First-principles data

Mg2Hg2S3Se [R3m] | PBE | cell volume per atom: 25.8 Å³ per atom
γ-TiCu, uniaxial strain ∥ [110]: +0.75% | EAM (force field) | cell volume per atom: 14.9 Å³ per atom; vs observed: unstrained TiCu (P4/nmm): volume = 14.22 Å³/atom (diffraction)